Calculated properties

According to HSE06, the (0001) facet of CsCu3S2 [P-3m1, no. 164] (terminated by half a layer of Cs over S, from the bulk band edges) has a valence band maximum below the vacuum level of 3.41 eV.

At the HSE06 level, the (10-12) facet of BaPdTe [P63/mmc, no. 194] (terminated by PdTe over 2 Ba, from the bulk band edges) shows a valence band maximum below the vacuum level of 3.08 eV.

According to r²SCAN+rVV10, the (110) facet of AgAlTeS [Cc, no. 9] (terminated by Te over Al, from the bulk band edges) has a valence band maximum below the vacuum level of 5.78 eV.

According to HSE06, the (100) surface of Ag2SiS3 [P21/c] (ending in Ag over S, from the bulk band edges) has a valence band maximum below the vacuum level of 6.16 eV.

At the HSE06 level, the (210) facet of MgNiO2 [P4/mmm, no. 123] (terminated by NiO over MgO, from the bulk band edges) shows a valence band maximum below the vacuum level of 6.14 eV.

According to HSE06, the (101) facet of Gd2NiO4 [I4/mmm, no. 139] (terminated by NiO over O, from the bulk band edges) has a valence band maximum below the vacuum level of 4.64 eV.

At the r²SCAN+U level, the (112) facet of CuNiCr2O8 [C2/m, no. 12] (terminated by O over 2 O, O and Cr, from the bulk band edges) shows a valence band maximum below the vacuum level of 7.25 eV.

When SrTiO3 (cubic perovskite, Pm-3m) is measured, the ionisation energy is 7.5 eV ((001) face, photoelectron spectroscopy). At the HSE06 level, the (011) facet of strontium titanate [Imma, no. 74] (terminated by SrO (out of SrO2) over O, from the bulk band edges) shows a valence band maximum below the vacuum level of 5.84 eV.

At the HSE06 level, the (100) facet of copper tungstate [P-1, no. 2] (terminated by O over O, CuW, O, O and O, from the bulk band edges) shows a valence band maximum below the vacuum level of 8.45 eV.

At the r2SCAN level, the (001) surface of high-pressure clinoenstatite (MgSiO3) [C2/c] (ending in O over 2 O, from the bulk band edges) shows a valence band maximum below the vacuum level of 7.45 eV.

According to r²SCAN+U, the (001) surface of SrFe3O(PO4)3 [P21/m] (ending in O over O and 2 O, from the bulk band edges) has a valence band maximum below the vacuum level of 8.60 eV.

At the HSE06 level, the (101) facet of double perovskite strontium magnesium tungstate [I4/m, no. 87] (terminated by half a layer of Mg over O, from the bulk band edges) shows a valence band maximum below the vacuum level of 5.29 eV.

At the r²SCAN+rVV10 level, the (110) facet of antimony pentafluoride [C2/c, no. 15] (terminated by F over F, F, F and F, from the bulk band edges) shows a valence band maximum below the vacuum level of 10.89 eV.

According to HSE06, the (001) facet of sodium gallium hydride [Cmcm, no. 63] (terminated by H over NaGaH2, from the bulk band edges) has a valence band maximum below the vacuum level of 7.34 eV.

At the HSE06 level, the (001) facet of BaRh2Si9 [C2/c, no. 15] (terminated by Si over 2 Si, from the bulk band edges) shows a valence band maximum below the vacuum level of 4.47 eV.

At the r²SCAN+rVV10 level, the (101) facet of chalcopyrite InAlAs2 (terminated by half a layer of As over In, from the bulk band edges) shows a valence band maximum below the vacuum level of 5.12 eV.